How well do first-principles methods describe La2MgTiO6 (P21/c)?

Volume: calculated: revPBE 12.77 Å³/atom; MACE-MPA-0+D3(BJ) (machine-learned potential) 12.21 Å³/atom; rVV10 12.59 Å³/atom; BLYP 12.92 Å³/atom; PBE+D3 12.2 Å³/atom; vdW-DF-cx 12.11 Å³/atom; PBE0 12.15 Å³/atom; GGA-PBE 12.48 Å³/atom; SCAN 12.12 Å³/atom; r²SCAN 12.21 Å³/atom; DFT-LDA 11.69 Å³/atom; CHGNet 0.3.0 (machine-learned potential) 12.51 Å³/atom; HSE 12.15 Å³/atom; GGA-PBEsol 12.05 Å³/atom | experiment: 12.10 Å³/atom (diffraction)
Static dielectric constant: calculated: PBE0 30.3; r²SCAN+rVV10 30.7; r²SCAN 32; DFT-LDA 30.7; r²SCAN0 28.5; B3LYP 33.3; r²SCAN+D3 30.8; r²SCAN+D4 31.3; HSE 30.4; GGA-PBE 36.4; revPBE 39.7; GGA-PBEsol 32.5; BLYP 39.4; HSE06+D3 27.3 | experiment: 29 (ceramic, microwave frequency); 27.6 (complex perovskite, at microwave frequency)
Highest zone-center phonon (calculated without LO-TO splitting): calculated: r²SCAN+U 710 cm⁻¹; r²SCAN 711 cm⁻¹; HSE 721 cm⁻¹ | experiment: 722.2 cm⁻¹ (powder, Raman)